Simulation summary

Compound & Space group & System & Functional & Result & experiment \\
\hline
NaBiGeTe3 & P3m1 & - & strained cells' stresses (r²SCAN+rVV10) & AMSET input longitudinal modulus 66 GPa & - \\
La2MoO6 & I4_1/acd & - & r2SCAN & lattice thermal conductivity along the a axis at 300 K from the Boltzmann transport equation with r2SCAN 3.44 W/(m·K); lattice thermal conductivity along the b axis at 300 K (BTE, r2SCAN) 3.44 W/(m·K); κL along c at 300 K (r2SCAN-BTE) 2.41 W/(m·K); mean free path above which phonons carry half of the heat at 300 K (Boltzmann transport, r²SCAN) 10.9 nm; isotopically pure average lattice thermal conductivity at 300 K (r2SCAN, BTE) 3.12 W/(m·K); four-phonon contribution to the total scattering rate of heat-carrying phonons at 300 K (BTE, r2SCAN) 6.7 % & - \\
ZnIn5O8 & F-43m & - & r2SCAN & theoretical energy gap 0.00 eV & - \\
Hf5NbN6 & C2/m & - & r2SCAN & modulus of rigidity (G) 157 GPa; Young modulus 399 GPa & - \\
Er3InN & Pm-3m & wavelength: 555, thickness: 200 & PBEsol & CIELAB a* 2; colour coordinate b* 2; metric chroma (C*) 3; solar absorptivity of a planar surface 50 %; visible light transmittance of a film 200 nm thick 0.00 %; bandwidth of hyperbolic dispersion 0.00 eV & - \\
spinel MgCr2O4 & - & - & HSE06 & theoretical smallest direct band-gap energy Eg,dir 4.76 eV & MgCr2O4 (Fd-3m): optical gap 1.95 eV (nanostructure, diffuse reflectance) \\
Mn4FeGe & C2/m & non-spin-polarized & r2SCAN & density 8.90 g/cm3; atomization energy per atom 3.10 eV atom⁻¹; density of states at the Fermi level 1.138 per eV per atom & - \\
BeCdSi2As4 & I-4 & - & r2SCAN & modulus of rigidity (G) 46 GPa; Young modulus 115 GPa & - \\